Calculated properties

DFT (r2SCAN) gives K4Ag2Au2SeS3 [Imm2] a volume of 25 Å³ per atom. In the lab, Pt2 Ta1 (Cmcm) shows a volume of 15.90 Å³/atom (diffraction). r2SCAN+rVV10 predicts that Pt2 Ta1 [Cmcm] has a volume of 16 Å³ per atom. DFT (PBEsol) gives Ge1 Hg2 Sn1 Sr3 [C2/c] a volume of 30 Å³ per atom. hybrid DFT (HSE06) gives Al1 Ga1 Mg1 S1 Se2 Te1 [P1] a volume of 26 Å³ per atom. DFT (PBEsol) gives Al3 Ti2 [I4/mmm] a volume of 16 Å³ per atom. DFT (r2SCAN) gives Y5AgSe3S [Cm] a volume of 24 Å³ per atom. DFT (r2SCAN) gives Cu1 P1 Sr1 [P-6m2] a volume of 21 Å³ per atom. When O2 Sr1 Zn1 (Pnma) is measured, the volume is 13.90 Å³/atom (diffraction). DFT (PBEsol) predicts that O2 Sr1 Zn1 [P3_121] has a volume of 15 Å³ per atom. DFT (PBEsol) predicts that Cd3 Se2 Te1 [Imm2] has a volume of 30 Å³ per atom. DFT (r2SCAN) predicts that Al5 Ga1 V4 [P-1] has a volume of 14 Å³ per atom. DFT (r2SCAN) predicts that Pd1 Sb1 Sr1 [P6_3/mmc] has a volume of 27 Å³ per atom. DFT (PBEsol) predicts that Sc6Al2N [Fm-3m] has a volume of 19 Å³ per atom. TM predicts that Al6 Ni1 [R-3] has a volume of 15 Å³ per atom. PET-OMat-S (machine-learned potential) gives As1 Fe3 [P6_3/mmc] a volume of 12 Å³ per atom. PET-OMAD-S (machine-learned potential) predicts that LaPdGe2Si [I4mm] has a volume of 19 Å³ per atom. DFT (r2SCAN) predicts that CrMo5Ge2 [P-4m2] has a volume of 15 Å³ per atom. hybrid DFT (HSE06) predicts that Al5GaP5As [P1] has a volume of 21 Å³ per atom. DFT (PBEsol) predicts that Co10 Mn1 Ni1 [Pmm2] (remark: doubtful) has a volume of 10 Å³ per atom. r2SCAN+rVV10 predicts that Nb5 S2 [I4/mmm] has a volume of 17 Å³ per atom. r2SCAN+rVV10 predicts that F4 In2 Pb1 [I4/mmm] has a volume of 18 Å³ per atom. DFT (PBEsol) gives In6 S4 Se1 Te3 [P1] a volume of 25 Å³ per atom. HSE12 gives As1 Ba3 Ca3 P5 [R3] a volume of 29 Å³ per atom. SevenNet-0 (machine-learned potential) gives Pd2 Sc3 [P4/mmm] a volume of 20 Å³ per atom. DFT (r2SCAN) predicts that In3 Ni7 [C2/m] has a volume of 13 Å³ per atom.